Computed values

hexagonal ZrAgCu (P-6m2), neutral C interstitial defect, 36-atom supercell, referenced to the pure elements / DFT (PBEsol) / ΔE_f 1.30 eV
orthorhombic Na2PtSe2 (Cmc2_1), (100)-oriented surface, t_film = 7.4 Å / r2SCAN-L (remark: doubtful: it includes the strain energy of another functional's geometry) / surface formation energy 0.71 J/m²
rhombohedral CsCrSe2 (R-3m), (11-20)-oriented surface, t_film = 5.8 Å / DFT (r2SCAN) / largest on-site spin moment 3.250 μ_B
monoclinic NbW3Ni4Ge4 (Pm) / r2SCAN-L / calculated bandgap 0.00 eV
orthorhombic InCdBr3 (Pnma), (001)-oriented surface, t_film = 15.1 Å / DFT (r2SCAN) / ionization energy 5.94 eV
orthorhombic TlF3 (Pnma), (010)-oriented surface, t_film = 7.1 Å / hybrid DFT (HSE06) / calculated minimum direct energy gap 3.835 eV
orthorhombic Mo4NiCuAl10 (Pmmm) / hybrid DFT (HSE06) / electronic DOS in a window of about ±0.4 eV centered on the Fermi energy 0.257 states/eV per atom
tetragonal RuRh2Pt (I4/mmm) / hybrid DFT (HSE06) / electronic DOS in a window of about ±0.4 eV centered on the Fermi energy 0.848 states/eV per atom
rhombohedral ordered PdGa0.25Al0.75 (R3), neutral Al-on-Ga antisite defect, 32-atom supercell, referenced to the pure elements / WC (remark: doubtful: it includes the strain energy of another functional's geometry) / ΔE_f -0.49 eV
cubic TiMnRhGe (F-43m) / DFT (r2SCAN) / atomic volume 13.1 Å³ per atom
In3Ga3N5As (Cm), S substituting for N (site 4 of 5), 1 in 15 / hybrid DFT (HSE06) / electronic DOS in a window of about ±0.4 eV centered on the Fermi energy 0.055 states/eV per atom
rhombohedral Cd2In2O5 (R3m), (11-20)-oriented surface, t_film = 5.3 Å / hybrid DFT (HSE06) / ionization energy 6.14 eV
In2Al3P3As2 (Cm), (010) surface, 8.1 Å film / hybrid DFT (HSE06) / surface formation energy 0.74 J/m²
triclinic Cd5ZnSe6 (P1), In at the Cd position (site 1 of 5), 1 out of 10 / BEEF-vdW (remark: doubtful: it includes the strain energy of another functional's geometry) / substitution energy E_sub 0.72 eV
tetragonal WRu5Si4 (P4/mmm), Pd at the Ru position (8-fold site), dopant: Pd, 20% / PBEsol+DMFT / max. long-lived d moment (PM state) 0.055 μ_B / maximum equal-time d-shell moment 1.445 μ_B
cubic Sr2TaRuO6 (Fm-3m), Bi at the Ta position, 1 out of 4 / WC (remark: doubtful: it includes the strain energy of another functional's geometry) / substitution energy E_sub 9.84 eV
cubic NiCuZnAl (F-43m) / DFT (r2SCAN) / electronic DOS in a window of about ±0.2 eV centered on the Fermi energy 0.318 states/eV per atom / mean carrier speed at the Fermi energy 9.552 10⁵ m/s
Rh3Pt (P63/mmc), (0001) surface, 4.4 Å film / DFT-LDA / work function 5.66 eV
Sr2CoO2Cl2 (I4/mmm), neutral Cl vacancy, 35-atom cell, from the pure elements / DFT (r2SCAN) (remark: doubtful: the run may have ended in a false, metastable or unconverged electronic or spin state) / ΔE_f 4.48 eV
tetragonal Sr2Ti2Sb2OF2 (I4/mmm), Sn at the Sb position, 1 out of 8 / DFT (r2SCAN) / substitution energy E_sub 1.05 eV
monoclinic ordered In0.6Al0.1Ga0.3P0.4As0.6 (Pm) / DFT-LDA (remark: doubtful: it includes the strain energy of another functional's geometry) / In3Ga2P2As3–In3Al2P2As3 mixing energy (R3m endmembers as reference) -3.445 meV atom⁻¹
HgP2 (Cm), (11-20) surface, 8.3 Å film / DFT (PBEsol) (remark: doubtful) / work function 4.72 eV
monoclinic PdAu2Sn2 (C2/c), (001)-oriented surface, t_film = 13.1 Å / HISS / work function 4.61 eV
monoclinic Ca2Ag3In2 (C2/m), (100)-oriented surface, t_film = 15.3 Å / DFT-LDA / work function 3.11 eV
trigonal Y4ZrSi3 (P-31m), Hf at the Zr position, 1 out of 4 / DFT (r2SCAN) / electronic DOS in a window of about ±0.4 eV centered on the Fermi energy 0.654 states/eV per atom
rhombohedral KTbS2 (R-3m) / SevenNet-0+D3(BJ) (machine-learned potential) / atomic volume 25.5 Å³ per atom [experimental value: volume 25.94 Å³/atom (295 K, diffraction)]
AlN, Au at the Al position, 1 out of 36 / SOGGA (remark: doubtful: it includes the strain energy of another functional's geometry) / substitution energy E_sub 7.91 eV
Ti2CoGa (P4/mmm), (110) surface, 7.8 Å film / AM05 (remark: doubtful: it includes the strain energy of another functional's geometry) / surface formation energy 1.95 J/m²
monoclinic ordered Mg1.5Zn0.25Cd0.25IrSi (Cm) / optPBE-vdW (remark: doubtful: it includes the strain energy of another functional's geometry) / Mg3Ir2ZnSi2–Mg3Ir2CdSi2 mixing energy (P3m1 endmembers as reference) 3.265 meV atom⁻¹
monoclinic Ga5AlNP5 (Pm), neutral P vacancy (site 5 of 5), simulation box of 24 atoms / DFT (PBEsol) (remark: doubtful) / total spin magnetic moment of the cell 0.237 μ_B / largest on-site spin moment 0.022 μ_B
C15 Mg2Th / DFT (r2SCAN) / electronic DOS in a window of about ±0.4 eV centered on the Fermi energy 0.915 states/eV per atom
UN2 (Fm-3m), (111) surface, 12.1 Å film / LDA+SOC / ionization energy 5.67 eV